r2SCAN run on AgMnOF3 [P21, #4] finished: largest single-site spin moment (m_max) = 3.170 Bohr magnetons
RPBE run on Sr2TiRuO6 [P4/mmm, #123], (001)-plane biaxial strain: -2.25% (remark: doubtful) finished: largest single-site spin moment (m_max) = 0.061 Bohr magnetons
PBEsol run on NiWO4 [P2/c], +0.75% uniaxial strain along [001] finished: largest single-site spin moment (m_max) = 1.540 Bohr magnetons, E_strain = 0.391 meV/atom, σ (uniaxial, tension positive) = 1.783 GPa [experimental value: NiWO4 (P2/c): ordered moment 2.25 μB (for Ni, by neutron diffraction, on a single crystal)]
PBEsol run on Cs2NiO2 [I4/mmm, #139], (001)-plane biaxial strain: -1.6% finished: largest single-site spin moment (m_max) = 1.180 Bohr magnetons, E_strain = 1.954 meV/atom, mean in-plane stress σ∥ (positive = tensile) = -0.690 GPa
HSE06 run on rocksalt vanadium monoxide, in the VN lattice finished: largest single-site spin moment (m_max) = 2.644 Bohr magnetons
SCAN run on PbVO3 [P4mm, #99], collinear AFM, moments changing sign from one (100) plane to the next finished: largest single-site spin moment (m_max) = 0.965 Bohr magnetons
PBE+U run on Ba3MnNiO6 [C2/c, #15] finished: largest single-site spin moment (m_max) = 3.860 Bohr magnetons
PBEsol run on Ru2NiCo [R-3m, #166] (remark: doubtful) finished: largest single-site spin moment (m_max) = 1.000 Bohr magnetons
r2SCAN run on SrMnC2O6 [R-3m, #166] finished: largest single-site spin moment (m_max) = 4.560 Bohr magnetons
PBE run on Tl2Pb2CrO6 [I4/mmm, #139], in the Tl2Pb2CuO6 lattice (remark: doubtful) finished: largest single-site spin moment (m_max) = 1.406 Bohr magnetons
PBE+D2 run on MnP-type FeAs [Pnma] finished: largest single-site spin moment (m_max) = 0.986 Bohr magnetons [experimental value: ordered moment 0.51 μB (MnP type, for Fe, double-helix order)]
PBE+U run on Pb4Mn2O7 [Cmce, #64] finished: largest single-site spin moment (m_max) = 3.860 Bohr magnetons
r2SCAN run on Cu2NiSe3 [P-6m2], at 6 GPa finished: largest single-site spin moment (m_max) = 0.636 Bohr magnetons
PBE run on V5Ga3Al [P63/mcm, #193] finished: largest single-site spin moment (m_max) = 0.000 Bohr magnetons
PBE run on Ca2CoWS6 [Fm-3m, #225], external pressure of 8 GPa finished: largest single-site spin moment (m_max) = 0.736 Bohr magnetons
PBE run on Y2Co3Ni9P7 [P-6, #174] finished: largest single-site spin moment (m_max) = 0.140 Bohr magnetons